Simulation summary

| compound | symmetry | case | theory | volume [Å³/atom] | lab value |
|---|---|---|---|---|---|
| Ir2NiRuAl4 | Cmmm, orthorhombic | - | PBEsol | 12.9 | - |
| L10 NiCu | P4/mmm, tetragonal | -1.6% (001) biaxial strain | EAM (force field) | 11.4 | - |
| B2 TaRu | Pm-3m | - | SevenNet-l3i5 (machine-learned potential) | 16.1 | volume = 16.19 Å³/atom (diffraction) |
| Mg4SeTe3 | P3m1, trigonal | - | PET-MAD-S 1.6 (machine-learned potential) | 31.8 | - |
| delta-GaSe | P63mc | - | vdW-DF-C09 | 24.8 | volume = 24.41 Å³/atom (diffraction) |
| Mn2Sn2Ge | Cmce | - | PBE | 17.9 | - |
| ScAl2BN4 | Pm | - | PET-OMAD-S (machine-learned potential) | 10.2 | - |
| ZnSiSb2 | P3m1, trigonal | - | SevenNet-0 (machine-learned potential) | 28.5 | - |
| TiAl2 | Cmmm | +2.25% uniaxial strain along [001] | PBE | 16.1 | unstrained TiAl2 (Cmmm): volume = 16.09 Å³/atom (diffraction) |
| Mn4Sn2CN | P-3m1, trigonal | - | WC | 12.5 | - |
| ZrHfO4 | P-4m2 | +1% biaxial strain in the (001) plane | PET-OMat-S (machine-learned potential) | 11.6 | - |
| W2Mo5 | C2/m, monoclinic | -1.5% axial strain in the [001] direction | WC | 15.5 | - |